Simulation summary

crystal & space group & system & functional & result & experiment \\
\hline
ordered Sn$_{0.75}$Si$_{0.25}$O$_2$ & Cmmm & +3% equibiaxial strain in (100) & PBE0@PBE & computed energy band gap 3.02 eV & - \\
PbBi$_2$TiO$_6$ & R3 & +2% equibiaxial strain in (0001) & PBE0 & computed energy band gap 3.61 eV & - \\
CdS & P6$_3$mc & - & DFT-PBE & shear modulus (VRH average) 17.49 GPa; polycrystalline Young's modulus (Hill) 47.29 GPa; single-crystal elastic constant C11 78.55 GPa; single-crystal elastic constant C12 45.02 GPa; single-crystal elastic constant C13 36.55 GPa & CdS (hexagonal, P63mc): shear modulus 15 GPa (293 K, polycrystal average from single-crystal data), Young's modulus 42 GPa (293 K, polycrystal average from single-crystal data) \\
Dy$_5$Eu$_3$CoGa$_3$ & P6$_3$mc & - & PBE+U & a 10.25 angstrom; c 7.083 angstrom & - \\
Mo2BC & I-4m2 & -2% biaxial strain in the (001) plane & DFT-PBEsol & computed energy band gap 0.00 eV & unstrained Mo2BC (Cmcm): band gap 0 eV (a metal, no gap) \\
WZr2SnSe8 & Pm & at 4 GPa & r2SCAN+rVV10 & DOS within ~0.4 eV of E$_F$ 0.285 states/eV per atom & - \\
sphalerite (ZnS) & - & - & DFT (LDA) & bulk modulus B$_0$ 82 GPa & bulk modulus 77.6 GPa (zincblende) \\
cuprite Cu$_2$O & - & under uniaxial strain of -3% in the [111] direction & DFT-PBEsol & cell volume per atom 12.6 Å³/atom & unstrained Cu2O (Pn-3m): volume 12.96 Å³/atom (diffraction) \\